Simulation summary

triclinic K14Ni8Sn9O32 (space group P1, #1) by r2SCAN+U → volume 14 Å³/atom
monoclinic CaTh4(AsO4)6 (space group C2, #5), neutral V_O by DFT-r2SCAN → total magnetic moment change ΔM upon vacancy formation 0.00 μB
tetragonal AgCuAl2S4 (space group I-4, #82), H_i by the study of a defect (r2SCAN, against HSE06's band edges) → ΔHf of the defect at EF = E_VBM + Eg/2 in its most favorable growth limit 2.00 eV
tetragonal SrCuZnGaS4 (space group I-4, #82), P_S by the study of a defect (r2SCAN, against HSE06's band edges) → ΔHf of the defect at EF = E_VBM + Eg/2 in its most favorable growth limit 1.33 eV
tetragonal HoNi6Pt24Pb (space group P4/mmm, #123) by DFT-r2SCAN → formation energy ΔEcp relative to the most competing phases 53 meV per atom, density of states at the Fermi level 0.89 per eV per atom
rhombohedral Ba2PdCu (space group R3m, #160) by r2SCAN+rVV10 → ΔEf -0.3 eV atom⁻¹
Zn16Sn15TeO48 (space group R3) by r2SCANh → ΔEf -1.7 eV atom⁻¹
Ti3B20O6N20 (space group P1) by DFT-r2SCAN → volume 10 Å³/atom
orthorhombic La3Ge2Si(010) slab (space group Cmcm, #63) by RPBE (remark: on (010), next to La and Si) → DFT-RPBE N2 dissociation barrier relative to the adsorbed molecule 0.36 eV, RPBE energy of the N2 dissociation transition state relative to the gas-phase molecule and clean surface -0.06 eV, RPBE dissociative adsorption energy of N2 (adjacent fragments) -1.92 eV
tetragonal Zr15Ni16Sn14Sb2 (space group I-42m, #121) by DFT-r2SCAN → shear modulus G 61 GPa, E 157 GPa
orthorhombic Y2Ta3Ge4 (space group Pnma, #62) by DFT-r2SCAN → mean E_vac for a set of vacancies 2.42 eV
rhombohedral Ga2(CO3)3 (space group R-3c, #167) by DFT-HSE06 → calculated bandgap energy 6.1 eV
tetragonal LuAsO4 (space group I41/amd, #141) by DFT-r2SCAN → volume 13 Å³/atom; vs experiment: volume 12.53 Å³/atom (diffraction)
Ba2Sr2NiFeMo2O12 (space group Pmmm) by DFT-r2SCAN → compression modulus 156 GPa
TiCoAs (space group P-62m) by DFT-r2SCAN → crystal density 7.49 g cm⁻³, formation energy ΔEcp relative to the most competing phases 140 meV per atom, cohesive energy 4.81 eV atom⁻¹, density of states at the Fermi level 0.44 per eV per atom
tetragonal LiCaZnAlO4 (space group I-4, #82) by DFT-r2SCAN → volume 11 Å³/atom